{"formula": "DyNbO4", "sg": "P2/c", "xc": "PBEsol", "energy of formation [eV/atom]": -3.17}
{"formula": "ordered Ni2Ge0.25Si0.75", "sg": "Pm", "case": "neutral silicon-site vacancy (site 3 of 3), 24-atom cell", "xc": "PBEsol", "remark": "doubtful: the average over energy may be far from the value at the Fermi level itself, and can even change the other way", "density of states within about 0.4 eV of the Fermi level [states/eV per atom]": 0.505}
{"formula": "Ge2Si", "sg": "P3m1", "case": "neutral Si vacancy (site 2 of 4), 36-atom cell", "xc": "PBE", "calculated gap between filled and empty levels [eV]": 0.000}
{"formula": "(111) Br6Cs2Se surface", "sg": "Fm-3m", "case": "12.3 Å film", "xc": "r2SCAN", "electron affinity [eV]": 4.19}
{"formula": "C3HfNbTa", "sg": "P3m1", "xc": "PBEsol", "density of states within about 0.4 eV of the Fermi level [states/eV per atom]": 0.294}
{"formula": "C3NbTa2", "sg": "P-3m1", "case": "titanium-on-niobium substitution, 1 in 4", "xc": "LDA", "density of states within about 0.4 eV of the Fermi level [states/eV per atom]": 0.334}
{"formula": "(110) Mo4Ta surface", "sg": "I4/m", "case": "14.9 Å film", "xc": "LDA", "work function [eV]": 4.13}
{"formula": "(10-10) N3Ti2Zr surface", "sg": "P-3m1", "case": "8.0 Å film", "xc": "r2SCAN", "work function [eV]": 4.02}
{"formula": "(110) c-BN surface", "case": "5.1 Å film", "lab value": "bulk BN (zincblende, F-43m): band gap = 6.4 eV (300 K)", "xc": "rSCAN", "calculated band gap [eV]": 3.14}
{"formula": "SnCSi6", "sg": "R3m", "xc": "PBE", "lattice constant a [Å]": 7.529, "lattice constant c [Å]": 9.346}
{"formula": "ordered Ge0.25Si0.75", "sg": "Pmn21", "xc": "PBE", "volume [Å³/atom]": 21.2}
{"formula": "(110) Au3Cu surface", "sg": "P4/mmm", "case": "4.1 Å film", "xc": "PBEsol", "density of states within about 0.2 eV of the Fermi level [states/eV per atom]": 0.364}
{"formula": "AlAs3GaIn2Sb", "sg": "Pm", "case": "neutral antimony-site vacancy, 32-atom cell", "xc": "r2SCAN", "mean outward shift of the defect site's first shell of neighbours [Å]": -0.214, "largest shift of a host atom [Å]": 0.644}
{"formula": "SSeSn", "case": "isolated sheet, under +2.4% of biaxial strain in its plane", "xc": "HSE06", "remark": "doubtful", "ionization energy [eV]": 6.81}
{"formula": "CNZr3", "sg": "R-3", "case": "hafnium-on-zirconium substitution, 1 in 18", "xc": "PBE", "remark": "doubtful: it includes the strain energy of another functional's geometry", "substitution energy [eV]": -0.03}
{"formula": "(110) Heusler MnNi2Sb surface", "case": "4.2 Å film", "xc": "LDA", "surface energy [J/m2]": 1.38}
{"formula": "(11-20) GeSeSn4Te4 surface", "sg": "R3m", "case": "8.7 Å film", "xc": "PBEsol", "surface energy [J/m2]": 0.31}
{"formula": "(10-10) CNTi2 surface", "sg": "R-3m", "case": "3.5 Å film", "xc": "r2SCAN", "calculated band gap [eV]": 0.00}
{"formula": "AlN5Sc3Y", "sg": "R3m", "xc": "r2SCAN", "lattice constant a [Å]": 3.185, "lattice constant c [Å]": 38.89}
{"formula": "Cs4S3SnTe", "sg": "R3m", "xc": "PBEsol", "remark": "doubtful", "hole mass (harmonic mean over directions) [m_e]": 1.314}
{"formula": "(110) α-SSn surface", "sg": "Pnma", "case": "9.5 Å film", "lab value": "bulk SSn (alpha-SSn, orthorhombic Pnma): band gap = 1.05 eV", "xc": "HSEsol", "calculated band gap [eV]": 1.38}
{"formula": "Al7Ca2Cu", "sg": "P4mm", "case": "neutral calcium-site vacancy (next to 16 Al), 40-atom cell", "xc": "r2SCAN", "density of states within about 0.4 eV of the Fermi level [states/eV per atom]": 0.280}
{"formula": "(001) monoclinic CLi2O3 surface", "case": "11.5 Å film", "xc": "PBE", "electron affinity [eV]": 1.03}
{"formula": "Pd2SSeTe2", "sg": "P3m1", "case": "neutral selenium-on-palladium antisite (next to 6 Te), 36-atom cell", "xc": "PBE+D3(BJ)", "density of states within about 0.4 eV of the Fermi level [states/eV per atom]": 0.456}